Calculated properties

crystal, space group, case, functional, remark, mean atomic volume [Å³ per atom], experimental value
monoclinic C8H8N4O2, No. 14, at p = 2 GPa, r2SCAN+D3(BJ), -, 7.9, "C8H8N4O2 (P21/c) at ambient pressure: volume 8.95 Å³/atom (100 K, diffraction)"
monoclinic Pd4Cu3Sn2, No. 12, -2% equibiaxial strain in (100), DFT-r2SCAN, -, 14.7, -
rhombohedral SbBS, No. 166, -, DFT (LDA), -, 16.9, -
zinc-blende beryllium telluride, -, -, DFT-r2SCAN, -, 22.6, -
cubic PuRu2, No. 227, -, DFT-r2SCAN, doubtful, 17.8, volume 17.38 Å³/atom (diffraction)
rhombohedral AgCl3, No. 166, -, PET-OMat-S (machine-learned potential), -, 27.8, -
rhombohedral CuIF6, No. 148, -, DFT-PBEsol, -, 17.2, -
orthorhombic Ba2WO5, No. 62, +1.5% equibiaxial strain in (001), DFT-PBEsol, -, 15.3, -
monoclinic RuInO4, No. 14, -1.5% equibiaxial strain in (001), PET-OMat-S (machine-learned potential), -, 11.9, -
rhombohedral ZnCdTe2, No. 160, -, PET-OMat-S (machine-learned potential), -, 32.9, -
orthorhombic ZrCrSb, No. 62, -, DFT-HSE06, -, 20.1, -
rhombohedral PbBi2S4, No. 166, -3% equibiaxial strain in (0001), vdW-DF-C09, -, 25.0, unstrained PbBi2S4 (Pnma): volume 25.03 Å³/atom (diffraction)
rock-salt indium monotelluride, -, uniaxially strained by -1.2% along [111], PET-OMAD-S (machine-learned potential), -, 28.9, unstrained InTe (Fm-3m): volume 29.22 Å³/atom (diffraction)
InGa2TeSe2, P3m1, at 1.5 GPa, HSE06+D3, -, 26.9, -
hexagonal Zr6FeSb2, No. 189, -, DFT-r2SCAN, -, 21.2, -
Ba2PtNi3, R-3m, -1% uniaxial strain along [0001], DFT-HSE06, -, 18.6, -
rhombohedral Nb5Cr2, No. 166, -, DFT-PBEsol, -, 15.7, -
monoclinic Al2F3, No. 12, -, DFT-r2SCAN, doubtful: two programs disagree under PBEsol, 16.7, -
monoclinic Hf4PdPtNi2Si4, No. 6, -, DFT-r2SCAN, -, 17.2, -
monoclinic C14H8O2, No. 14, at p = 0.5 GPa, HSE06+D3, -, 9.4, "C14H8O2 (P21/c) at ambient pressure: volume 9.93 Å³/atom (260 K, diffraction)"
rhombohedral In2Ga3Al2P7, No. 160, -, DFT-PBEsol, -, 21.6, -
monoclinic Y6SiGe5, No. 5, -, DFT-PBEsol, -, 21.8, -
trigonal ZrSi5CGe5, No. 156, -, DFT-PBEsol, -, 19.8, -
monoclinic La2TaNbO8, No. 5, -2.25% equibiaxial strain in (100), DFT-r2SCAN, -, 13.5, -
orthorhombic Al4N2PSb, No. 38, -, DFT-r2SCAN, -, 16.0, -
bromoform (CHBr3), No. 173, -, HSE06+D3, -, 26.6, -
Hg4Se3Te, R3m, +2% biaxial strain in the (0001) plane, CHGNet 0.3.0 (machine-learned potential), -, 32.3, -
Cu2HgGeSeTe3, Cm, -1.2% biaxial strain in the (001) plane, DFT-PBEsol, -, 26.4, -
monoclinic C6H3F3, No. 15, -, rVV10, -, 10.7, "volume 11.65 Å³/atom (233 K, diffraction)"
monoclinic B2Br3I3, No. 6, at p = 8 GPa, r2SCAN+D3(BJ), -, 24.7, -
orthorhombic nickel selenite, No. 62, -3% equibiaxial strain in (001), MACE-MPA-0 (machine-learned potential), not the ground state, 11.1, -
trigonal Fr3HBr2, No. 164, -, DFT-r2SCAN, -, 46.3, -